Simulation summary

* CrMo3Ru2 (space group R-3m), (11-20) in-plane biaxial strain of +2.4%: r2SCAN+SOC density of states within about 0.2 eV of the Fermi level 0.672 states/eV per atom, energy relative to the unstrained cell 22.95 meV/atom, mean in-plane stress, positive in tension 10.05 GPa
* chalcopyrite copper gallium selenide, uniaxial [100] strain of +1.6%: DFT (LDA) volume 21.2 Å³ per atom [experiment: unstrained CuGaSe2 (I-42d): volume 21.76 Å³/atom (293 K, diffraction)]
* HgSeSn4Te4 (space group I4mm), in the PbSn4SeTe4 lattice: PET-OMAD-S (machine-learned potential) lowest optical phonon at the zone centre (negative if imaginary) -65.84 cm⁻¹
* InMgPtRh (space group F-43m): hybrid DFT (HSE06) lowest optical phonon at the zone centre (negative if imaginary) 124.4 cm⁻¹
* HfInZr (space group P6_3/mmc): DFT (LDA) volume 20.5 Å³ per atom
* PdGe (space group P4/nmm): RPA@r2SCAN (remark: doubtful: it includes the strain energy of another functional's geometry) formation energy -0.37 eV per atom
* AlHgInTe4 (space group I-4): LDA+U calculated band gap 0.62 eV
* silicon phosphide (space group R-3m): optPBE-vdW calculated smallest direct gap 2.098 eV [experiment: SiP (Cmc21): band gap 1.71 eV]
* Ag4Br2I5Cl (space group Cm): r2SCAN+D3(BJ) density of states within about 0.4 eV of the Fermi level 0.499 states/eV per atom, highest zone-centre vibration of the computed cell 224.1 cm⁻¹, energy of mixing from Ag2BrCl3 and Ag2BrI3 in the Pm structure -5.893 meV/atom
* AgInPdZn (space group F-43m): DFT (PBEsol) bulk modulus 126 GPa
* Ca4O3 (space group P-43m): DFT (PBEsol) volume 20.8 Å³ per atom
* AlInO3 (space group R3m), (11-20) in-plane biaxial strain of -3.6%: DFT (PBEsol) volume 10.5 Å³ per atom
* CaPPt (space group P6_3/mmc): DFT (PBEsol) bulk modulus 101 GPa
* CoGe2Ni4PdPt2Si2 (space group I4mm): DFT (PBEsol) calculated band gap 0.00 eV
* Cr4Mg (space group P-1): hybrid DFT (HSE06) calculated band gap 0.00 eV
* NOY2 (space group R-3m): hybrid DFT (HSE06) density of states within about 0.2 eV of the Fermi level 0.215 states/eV per atom, mean Fermi velocity 8.854 10⁵ m/s
* SrCaO2 (space group R-3m), -1.5% biaxial strain in the (11-20) plane: hybrid DFT (HSE06) calculated band gap 4.87 eV
* Al6As5GaP2 (space group R3m): DFT (PBEsol) elastic constant C13 39.51 GPa, elastic constant C33 148.5 GPa, elastic constant C44 36.72 GPa, Poisson's ratio (Hill average) 0.267, Vickers hardness (empirical estimate) 6.319 GPa, longitudinal speed of sound in a polycrystal 6.060 km/s
* CuSnY2 (space group P4/mmm), in the Y2AgSn lattice: hybrid DFT (HSE06) lowest optical phonon at the zone centre (negative if imaginary) 35.55 cm⁻¹
* Hf2ZrSeTe5 (space group P3m1): DFT (LDA) volume 26.7 Å³ per atom
* La2TeTi (space group R-3m): PBEsol+SOC (remark: not the ground state) net magnetic moment 0.49 μB per atom
* HfTi2Zn (space group P4/mmm): DFT (PBEsol) transverse speed of sound in a polycrystal 2.431 km/s, elastic Debye temperature 314.1 K
* CHf2N3Ti2 (space group Imm2), in the Ti2Nb2CN3 lattice: hybrid DFT (HSE06) density of states within about 0.2 eV of the Fermi level 0.247 states/eV per atom
* Mo5Sc (space group C2/m), (001) in-plane biaxial strain of +1.5%: DFT (PBEsol) density of states within about 0.2 eV of the Fermi level 0.675 states/eV per atom, energy relative to the unstrained cell 8.818 meV/atom, mean in-plane stress, positive in tension 5.758 GPa